Calculated properties

- NiFe [C2/m]: EAM (force field) volume per atom 11.4 Å³ per atom [measured: NiFe (P4/mmm): volume 11.49 Å³/atom (diffraction)]
- TiPtSi [Pnma], in the TiNiSi lattice: PBEsol calculated bandgap 0.00 eV